Computed values

spinel CdGa2O4 (Fd-3m), -0.5% biaxial strain in the (001) plane; HSE06@PBE; theoretical band gap 3.3 eV [experimental value: unstrained CdGa2O4 (Fd-3m): band gap 3.5 eV (powder, diffuse reflectance)]
InGaCdO4 (R3m), on the lattice of InGaZnO4; PW91; theoretical band gap 1.2 eV
YGaO3 (C2/m); DFT-r2SCAN; theoretical band gap 3.6 eV
Al2GaNP2 (P3m1); r2SCAN0; theoretical band gap 1.1 eV
yttrium lutetium tantalum oxide YLuTa2O8 (P2), -1.2% (010) biaxial strain; HSE06@PBE; theoretical band gap 6.0 eV
strontium tin oxide SrSnO3 (P4/mbm); PBE0@PBE; theoretical band gap 3.5 eV [experimental value: SrSnO3 (Pnma): optical gap 3.88 eV (298 K, direct allowed transition, undoped, UV-visible absorption)]
hafnium titanium molybdenum nitride HfTi2MoN4 (P3m1), under an applied pressure of 3 GPa; DFT-PBEsol; theoretical band gap 0.0 eV
monoclinic O2Zr (P21/c); HSE06@PBE; theoretical band gap 5.5 eV [experimental value: band gap 5.83 eV (monoclinic, direct)]
F4K2OTe (Cmcm), under an applied pressure of 10 GPa; SCAN; theoretical band gap 4.9 eV
GeSb2Te4 (R-3m), +2.4% (0001) biaxial strain; DFT-PBEsol; theoretical band gap 0.0 eV
MgHfO3 (P4mm), on the lattice of MgTiO3; optB88-vdW; theoretical band gap 2.3 eV
Nb3VSe6 (P6322), +2.25% uniaxial strain along [1-100]; DFT-PBEsol; theoretical band gap 0.0 eV